Compound, Space group, Case, Method, Remark, Calculated smallest direct gap [eV], lab value
Ca₃TaN₃, Cmcm, -, N12, -, 0.681, -
SnGe₄S₂Te₃(112̄0) slab, R3m, thickness t = 8.1 Å, SOGGA, -, 0.863, -
CaPSe₃, P2₁/c, -, HSE06, -, 3.130, -
SiGe(010) slab, Cm, "slab thickness 3.9 Å, H-passivated", HSE06@PBE, -, 2.802, -
BaSrCu2Si2, -, "(11-20) film, about 8 Å thick, with Ca for the outermost Ba", HSEsol+SOC, doubtful: the gap is so narrow that the bands may be crossed or inverted, 0.084, -
mixed-valence perovskite CsAuBr₃(100) slab, -, thickness t = 11.5 Å, HSE06@PBE, -, 1.662, bulk CsAuBr3 (I4/mmm): band gap 1.6 eV (optical measurement)
BaRu₂O₆(112̄0) slab, P3̄1m, thickness t = 5.3 Å, r2SCAN, -, 0.441, -
In₂TeSe, P3̄m1, "two-dimensional (2D) nanosheet, 2-layer stack", LDA, -, 0.818, -
Hf₅S₈Se₂, C2/m, "two-dimensional (2D) nanosheet, 2-layer stack", rVV10, -, 1.055, -
CaMgCu2P2, P-3m1, "(11-20) surface, 5.9 Å film", HSE06, -, 0.636, -
Cd₄SnS₃Te₂(112̄0) slab, R3m, thickness t = 4.1 Å, HSE06, -, 2.750, -
Pd₂TeSe₆(0001) slab, P3̄1m, thickness t = 4.8 Å, HSE06, -, 0.935, -